Calculated properties

DFT (r2SCAN) predicts that Zn5Ga16Sn3As24 [P2] has a total magnetic moment per atom of 0.00 μB/atom.
DFT (r2SCAN) predicts that Ga5V5O20·H2O [P1] has an atomic volume of 17.0 Å³ per atom.
r2SCAN+rVV10 predicts that a (0001)-oriented surface of Sr3Cd2As2Se2 [R-3m] has a surface energy γ of 0.66 J/m².
DFT (r2SCAN) gives Co4NiPt4 [Cmcm] a total magnetic moment per atom of 1.16 μB/atom.
DFT (PBEsol) predicts that CaCuSb [P4/nmm] has a rigidity modulus of 31 GPa and a Young's modulus E of 79 GPa.
DFT (r2SCAN) predicts that a (110)-oriented surface of ZnBeS2 [I-42d] has a surface energy γ of 0.61 J/m².
hybrid DFT (HSE06) gives Ca2Si3O8 [P-1] a calculated direct band gap of 6.14 eV, a mass per unit volume of 2.13 g cm⁻³ and a decomposition energy ΔEd (compound minus competing phases) of 22 meV atom⁻¹.
hybrid DFT (HSE06) predicts that Ba3AgSbO6 [R-3c] has a calculated direct band gap of 3.93 eV and a calculated band gap in the presence of spin-orbit coupling of 3.54 eV.
DFT (r2SCAN) gives GaAl [P4/nmm] a total magnetic moment per atom of 0.00 μB/atom.
r2SCAN+rVV10 gives β-Ag2Te [P2_1/c] a bulk modulus K of 65 GPa. As measured, Ag2Te (P21/c) has a bulk modulus of 66.48 GPa (monoclinic beta-Ag2Te, powder, 300 K, high-pressure XRD).
hybrid DFT (HSE06) gives Ca3BeV12O32 [P1] (remark: the magnetic order is undecided) a maximum local magnetic moment of 0.77 Bohr magnetons, a Js of 0.04 T and an energy advantage of parallel spin alignment over the best alternative arrangement of -3 meV per magnetic atom.
G0W0 with spin-orbit coupling predicts that SrBiO2Cl [Cmcm] has a calculated band gap Eg of 4.96 eV. Experimentally, it has a band gap of 3.5 eV (powder).
hybrid DFT (HSE06) predicts that RbY2AsTe2 [P-3m1] has a calculated band gap Eg of 0.85 eV.
DFT (r2SCAN) predicts that NaSr2GdSn12O16 [Pm] (remark: with spin-orbit coupling) has a decomposition energy ΔEd (compound minus competing phases) of 107 meV atom⁻¹.
hybrid DFT (HSE06) gives GaBrCl2 [Fddd] a calculated band gap Eg of 4.13 eV.
hybrid DFT (HSE06) predicts that Ba2ThTe4 [I-42d] has a calculated band gap Eg of 1.75 eV.